Simulation summary

compound & symmetry & system & theory & remark & result & observed \\
\hline
Nb2CuAg3 & P-6m2 & - & PBEsol & - & formation enthalpy 0.17 eV atom⁻¹ & - \\
Ti$_{3}$AlC$_{2}$ MAX phase & - & - & r2SCAN & - & cell length a 3.069 Å; c lattice constant 18.64 Å; ρ 4.251 g/cc; average nearest-neighbor distance 2.230 Å & a = 3.06, c = 18.66 Å (powder, X-ray diffraction), density = 4.21 g/cm³ \\
Sr$_{2}$AlO$_{3}$H & I4mm & +3% equibiaxial strain in (110), other strain components zero & r2SCAN & without LO-TO splitting & highest-frequency Γ mode without LO–TO splitting 883 1/cm & - \\
Ba2CuO2Br & R-3m & - & PBEsol+U & - & atomic volume 25.1 Å³/atom & volume = 25.94 Å³/atom (diffraction) \\
ordered Zr$_{0.5}$Ti$_{1.5}$Ge & I4mm & - & HSE06 & - & atomic volume 17.1 Å³/atom & - \\
Pd$_{3}$Se$_{2}$ & R32 & at p = 7.5 GPa & HSE06 & - & calculated band gap E$_{g}$ 0.00 eV & - \\
Ca6HfS8 & Fm-3m & - & MACE-MPA-0 (machine-learned potential) & - & longitudinal sound velocity v$_{l}$ (polycrystalline) 5.561 km s⁻¹; transverse sound velocity v$_{t}$ of the polycrystalline aggregate 3.282 km s⁻¹; θ$_{D}$^el 373.1 K & - \\
Pb$_{2}$Mn$_{2}$S$_{3}$Te & Pm & - & MACE-MPA-0 (machine-learned potential) & doubtful: it relaxed to a cell whose proportions differ from the given one's by over 8% & atomic volume 28.2 Å³/atom & - \\
GaAl2PAs2 & I-4m2 & +1.2% biaxial strain in the (001) plane & MN15-L & - & calculated band gap E$_{g}$ 1.70 eV & - \\
Mg5CdPt4Au2 & I4/mmm & at 5 GPa & PBEsol & - & atomic volume 15.6 Å³/atom & - \\
1T-NbTe$_{2}$ & - & at p = 0.5 GPa & HSE06+D3(BJ) & - & calculated band gap E$_{g}$ 0.00 eV & NbTe2 (C2/m) at ambient pressure: band gap = 0 eV (a metal, no gap) \\
SrSn$_{5}$ & P6/mmm & - & HSE06 & - & bulk modulus B$_{0}$ 41 GPa & - \\
Ag2CdSiS2Te2 & Fmm2 & - & HSE06 & - & atomic volume 26.9 Å³/atom & - \\
Y$_{3}$Sb$_{2}$Te & P-3m1 & - & SevenNet-0 (machine-learned potential) & without LO-TO splitting & highest-frequency Γ mode without LO–TO splitting 141 1/cm & - \\
Au$_{5}$Pd & R32 & - & PBEsol+DMFT & - & largest long-lived d-shell local moment in the paramagnetic state 0.018 μB; largest equal-time local magnetic moment of any d shell 0.616 μB; quasiparticle mass enhancement 1/Z 1.009 & - \\
chalcopyrite BeCN$_{2}$ & - & - & RPA@r²SCAN & - & formation enthalpy -0.45 eV atom⁻¹ & - \\
Mg2STe & P3m1 & - & PBEsol & without LO-TO splitting & highest-frequency Γ mode without LO–TO splitting 361 1/cm & - \\
InAl$_{2}$PAs$_{2}$ & P3m1 & - & TM & - & calculated band gap E$_{g}$ 0.87 eV & - \\
Ca$_{3}$Sr$_{3}$As$_{4}$P$_{2}$ & P-62m & - & MACE-MPA-0 (machine-learned potential) & - & Hill-averaged shear modulus G$_{H}$ 26.60 GPa; Hill Young's modulus E$_{H}$ 66.60 GPa; elastic stiffness constant C$_{11}$ 83.84 GPa; elastic stiffness constant C$_{12}$ 36.34 GPa; elastic stiffness constant C$_{13}$ 19.89 GPa; elastic stiffness constant C$_{33}$ 84.18 GPa & - \\
Zn$_{3}$Al & Pm-3m & - & r2SCAN & - & EPC constant λ 0.511; conduction-electron mean free path at 300 K 13.91 nm & - \\
In$_{2}$AlGaSe$_{6}$ & P1 & at p = 4 GPa & r²SCANh & - & calculated minimum vertical band gap 2.085 eV & - \\
Ca2IrCdC & P4/mmm & - & PBEsol & without LO-TO splitting & highest-frequency Γ mode without LO–TO splitting 759 1/cm & - \\
LiScSe$_{2}$ & R-3m & - & PBEsol & - & atomic volume 19.9 Å³/atom & - \\
Au$_{4}$Si & I-42m & -3% strain applied along the [110] axis & r2SCAN & - & mean transverse normal strain 1.269 % & - \\
BaPdGe$_{3}$ & I4mm & at p = 2 GPa & PBEsol & - & atomic volume 20.6 Å³/atom & - \\
TiTaRe$_{2}$ & Pmmm & - & PBEsol+DMFT & - & largest long-lived d-shell local moment in the paramagnetic state 0.000 μB; largest equal-time local magnetic moment of any d shell 1.585 μB; quasiparticle mass enhancement 1/Z 1.034 & - \\
Ti4ZnInC2 & P-6m2 & - & SOGGA & - & formation enthalpy -0.66 eV atom⁻¹ & - \\
Mg$_{2}$LaAg & F-43m & - & PBEsol & - & average DOS within approximately ±0.2 eV of the Fermi level 0.506 states/eV per atom; mean Fermi velocity ⟨v$_{F}$⟩ 3.499 10⁵ m/s; Hill-averaged shear modulus G$_{H}$ 21.23 GPa; Hill Young's modulus E$_{H}$ 55.94 GPa; elastic stiffness constant C$_{11}$ 71.19 GPa; elastic stiffness constant C$_{12}$ 41.00 GPa & - \\
Ga$_{3}$AlPBiAs$_{2}$ & Pm & - & PBEsol & - & formation enthalpy -0.22 eV atom⁻¹ & - \\
Ba$_{2}$CaSiO$_{5}$ & P-42m & - & rigid-ion Morse (force field) & doubtful: the cell and its end members may not have kept one structure & excess enthalpy over a mechanical mixture of P-43m Ba$_{3}$SiO$_{5}$ and P-43m Ca$_{3}$SiO$_{5}$ 58.40 meV per atom & - \\
tetragonal SiS$_{2}$ & - & -1.5% strain applied along the [001] axis & PET-MAD-S 1.6 (machine-learned potential) & - & E(ε) − E(0) 0.413 meV per atom; σ (uniaxial, tension positive) -0.377 GPa & - \\
rock-salt InTe & - & biaxially strained by +1.2% in the (111) plane & HSE06 & - & calculated band gap E$_{g}$ 0.00 eV & unstrained InTe (tetragonal TlSe-type, I4/mcm): band gap = 0.4 eV (77 K, scanning tunnelling spectroscopy) \\